First-principles data

Task: estimate the DFT-PBEsol result for Fe3Al2Sn (P-3m1).
Answer: volume 12.5 Å³ per atom

Q: What does SCAN+rVV10 give for B2Al5As4Bi3 (R3m) (at 2 GPa)?
A: The volume is 22.8 Å³ per atom.

Task: estimate the MACE-MPA-0 (machine-learned potential) result for Au3Co2Cu5Fe2 (No. 8) ((001) biaxial strain, ε = -0.5%).
Answer: volume 13.5 Å³ per atom

Task: estimate the DFT-PBEsol result for Bi2HfO6Pb (No. 146).
Answer: volume 15.5 Å³ per atom

Q: What does modified Tersoff (force field) give for BC8 silicon?
A: The volume is 18.1 Å³ per atom.
Measurements on it find a volume of 18.26 Å³/atom (diffraction).

Q: What does PET-OMat-S (machine-learned potential) give for RuAgCu2 (P2/m)?
A: The volume is 13.9 Å³ per atom.

Task: estimate the DFT-PBEsol result for pyrite-type iridium dioxide ((001) biaxial strain, ε = -1.5%).
Answer: volume 9.5 Å³ per atom
When unstrained IrO2 (P42/mnm) is measured, the volume is 10.68 Å³/atom (diffraction).

Q: What does DFT-r2SCAN give for La2NiO12Sr2W2 (No. 166) (at a pressure of 5 GPa)?
A: The volume is 12.2 Å³ per atom.

Task: estimate the rMS-RPBEl result for V2Ru (I4/mmm).
Answer: volume 13.3 Å³ per atom

Q: What does r2SCAN+rVV10 give for MgSnSSe (P63mc)?
A: The volume is 26.5 Å³ per atom.

Task: estimate the DFT-HSE06 result for ordered Ta0.5Nb0.5WCo4 (No. 156).
Answer: volume 11.9 Å³ per atom

Task: estimate the HSE06+D3 result for C5H11NO5 (No. 9).
Answer: volume 8.1 Å³ per atom
Experiment gives it a volume of 8.36 Å³/atom (122 K, diffraction).

Q: What does r2SCAN+D3(BJ) give for Ti3S3Se2Te (P3m1)?
A: The volume is 21.2 Å³ per atom.

Q: What does PBE0 give for AsBePSn (No. 9)?
A: The volume is 20.8 Å³ per atom.

Q: What does DFT-r2SCAN give for Al8Au2PdY4Zn (No. 8) (ε_[001] = +1.5%, uniaxial)?
A: The volume is 19.2 Å³ per atom.

Task: estimate the DFT-r2SCAN result for Fe2N3NaSr2 (No. 15) (ε_[100] = -1.5%, uniaxial).
Answer: volume 16.3 Å³ per atom